Calculated properties

Formula & Space group & Case & Theory & Result & measured \\
\hline
ordered In0.25Ga0.75As & R3m & - & PET-MAD-S 1.6 (machine-learned potential) & isotropic average of the lattice thermal conductivity tensor at 300 K 18.74 W m-1 K-1; phonon thermal conductivity perpendicular to the c-axis at 300 K 21.21 W m-1 K-1; κ_L,c(300 K) 13.82 W m-1 K-1; average lattice thermal conductivity of the isotopically pure crystal at 300 K 18.98 W m-1 K-1 & - \\
ordered Sr0.5Ca0.5S0.5Se0.5 & R3m & - & PET-OMat-S (machine-learned potential) & isotropic average of the lattice thermal conductivity tensor at 300 K 5.070 W m-1 K-1; phonon thermal conductivity perpendicular to the c-axis at 300 K 5.004 W m-1 K-1; κ_L,c(300 K) 5.204 W m-1 K-1; average lattice thermal conductivity of the isotopically pure crystal at 300 K 5.181 W m-1 K-1 & - \\
SrBrCl & F-43m & - & r²SCAN & isotropic average of the lattice thermal conductivity tensor at 300 K 1.139 W m-1 K-1; average lattice thermal conductivity of the isotopically pure crystal at 300 K 1.141 W m-1 K-1 & - \\
Zn2CdSe3 & Cmc21 & - & r²SCAN & isotropic average of the lattice thermal conductivity tensor at 300 K 6.744 W m-1 K-1; average lattice thermal conductivity of the isotopically pure crystal at 300 K 6.896 W m-1 K-1 & - \\
ordered Hf0.5Zr0.5SiO4 & I-4 & biaxially strained by +2.4% in the (001) plane & PET-OMat-S (machine-learned potential) & isotropic average of the lattice thermal conductivity tensor at 300 K 8.264 W m-1 K-1; phonon thermal conductivity perpendicular to the c-axis at 300 K 9.335 W m-1 K-1; κ_L,c(300 K) 6.121 W m-1 K-1; average lattice thermal conductivity of the isotopically pure crystal at 300 K 8.325 W m-1 K-1 & - \\
antifluorite Li2O & - & +1.6% axial strain in the [110] direction & PET-OMAD-S (machine-learned potential) & isotropic average of the lattice thermal conductivity tensor at 300 K 17.14 W m-1 K-1; average lattice thermal conductivity of the isotopically pure crystal at 300 K 17.58 W m-1 K-1 & - \\
BaMgO2 & Cmcm & - & PET-OMAD-S (machine-learned potential) & isotropic average of the lattice thermal conductivity tensor at 300 K 4.471 W m-1 K-1; average lattice thermal conductivity of the isotopically pure crystal at 300 K 4.516 W m-1 K-1 & - \\
CaO & P63/mmc & - & PET-OMat-S (machine-learned potential) & isotropic average of the lattice thermal conductivity tensor at 300 K 14.02 W m-1 K-1; phonon thermal conductivity perpendicular to the c-axis at 300 K 13.30 W m-1 K-1; κ_L,c(300 K) 15.46 W m-1 K-1; average lattice thermal conductivity of the isotopically pure crystal at 300 K 14.35 W m-1 K-1 & CaO (Fm-3m): thermal conductivity = 27 W/(m K) (300 K), thermal conductivity = 14 W/(m K) (ceramic, pore-free), thermal conductivity = 30 W/(m K) (300 K) \\
ordered Mg0.5Cd0.5Te & P-4m2 & - & r²SCAN & isotropic average of the lattice thermal conductivity tensor at 300 K 6.152 W m-1 K-1; phonon thermal conductivity perpendicular to the c-axis at 300 K 6.432 W m-1 K-1; κ_L,c(300 K) 5.592 W m-1 K-1; average lattice thermal conductivity of the isotopically pure crystal at 300 K 6.313 W m-1 K-1 & - \\
ordered GaAs0.25Sb0.75 & Amm2 & - & PET-MAD-S 1.6 (machine-learned potential) & isotropic average of the lattice thermal conductivity tensor at 300 K 22.12 W m-1 K-1; average lattice thermal conductivity of the isotopically pure crystal at 300 K 22.51 W m-1 K-1 & GaAs0.25Sb0.75 (alloy, F-43m): thermal conductivity = 0.058 W/(cm K) (ceramic, 300 K, total, hot pressed) \\
wurtzite MgSe & P63mc & -2.4% biaxial strain in the (10-10) plane & PET-MAD-S 1.6 (machine-learned potential) & isotropic average of the lattice thermal conductivity tensor at 300 K 20.12 W m-1 K-1; phonon thermal conductivity perpendicular to the c-axis at 300 K 19.22 W m-1 K-1; κ_L,c(300 K) 21.92 W m-1 K-1; average lattice thermal conductivity of the isotopically pure crystal at 300 K 21.89 W m-1 K-1 & - \\
ordered Cd0.4Zn0.6Se & R3m & - & PET-OMAD-S (machine-learned potential) & isotropic average of the lattice thermal conductivity tensor at 300 K 4.229 W m-1 K-1; phonon thermal conductivity perpendicular to the c-axis at 300 K 4.734 W m-1 K-1; average lattice thermal conductivity of the isotopically pure crystal at 300 K 4.329 W m-1 K-1 & - \\